Simulation summary

With r2SCAN+rVV10, we obtain for Zr5S6Te4 [P3m1] a calculated band gap E$_g$ of 0.00 eV. With HSE06, we obtain for IrMo$_3$Ta$_4$ [Pmmm] a calculated band gap E$_g$ of 0.00 eV. Calculations on Al$_5$Ga$_2$P$_4$As$_3$ [R3m] with PBEsol+D3(BJ) yield a calculated band gap E$_g$ of 1.14 eV. Measurements on unstrained Ag3PS4 (Pmn21) find a band gap of 2.43 eV (powder, diffuse reflectance). Calculations on Ag3PS4 [I-42m] (-3% biaxial strain in the (001) plane) with HSE12s yield a calculated band gap E$_g$ of 2.34 eV. Calculations on TcRb$_3$O$_4$ [I$\bar{4}$2m] (uniaxial strain ε = -2% along [100]) with RS-DDH yield a calculated band gap E$_g$ of 3.36 eV. With HSE06, we obtain for Nb3GaN [Cmcm] (-1.6% biaxial strain in the (001) plane) a calculated band gap E$_g$ of 0.00 eV. With vdW-DF-cx, we obtain for PdSr$_2$H$_4$ [I4/mmm] a calculated band gap E$_g$ of 1.07 eV. With HSE06, we obtain for Ti$_4$SrBa$_5$O$_{14}$ [Amm2] a calculated band gap E$_g$ of 3.38 eV. With SCAN+rVV10, we obtain for Ca2VO4 [I-42d] (no spin) a calculated band gap E$_g$ of 0.00 eV. Calculations on Cd$_3$GeS$_3$Te [Amm2] (under biaxial strain of -4.5% in the (001) plane, other dimensions fixed) with DD-r2SCANH yield a calculated band gap E$_g$ of 1.68 eV. Calculations on GaAl3P2As2 [Amm2] (-2.4% biaxial strain in the (010) plane) with LDA yield a calculated band gap E$_g$ of 1.03 eV. With LAK, we obtain for Rb4Mg2SnSi [Amm2] a calculated band gap E$_g$ of 0.52 eV.